| Formula | Space group | experiment | Theory | E_form [eV atom⁻¹] |
|---|---|---|---|---|
| Na₃LuBr₆ (sodium lutetium bromide) | P3̄1c | - | r2SCAN+rVV10 | -1.90 |
| ZnPO₃F | P1̄ | - | DFT-r2SCAN | -2.32 |
| K2BaPb3O8 | R3m | - | DFT-r2SCAN | -1.44 |
| KGdMgSe₃ (potassium gadolinium magnesium selenide) | Cmcm | - | r2SCAN+rVV10 | -1.77 |
| MnAuGa intermetallic | Immm | - | DFT-r2SCAN | -0.24 |
| K₂SrMgBr₆ (potassium strontium magnesium bromide) | P2₁/c | - | r2SCAN+rVV10 | -2.02 |
| MoRhPt2 | I-4m2 | - | DFT-r2SCAN | -0.28 |
| BaLaCu₂O₅ (barium lanthanum copper oxide) | P4/mmm | - | DFT-r2SCAN | -2.08 |
| Ba₁₂SrCa₆ intermetallic | R3̄ | - | DFT-r2SCAN | 0.04 |
| FePt intermetallic | Pmma | FePt (P4/mmm): formation enthalpy = -0.2384 eV/atom (high-temperature direct synthesis calorimetry) | DFT-r2SCAN | -0.30 |
| K₄Tl₃Cl₈ (potassium thallium chloride) | C2/m | - | r2SCAN+rVV10 | -1.68 |
| Ba₃Th₂ZrAs₆ (barium thorium zirconium arsenide) | C2/m | - | r2SCAN+rVV10 | -1.49 |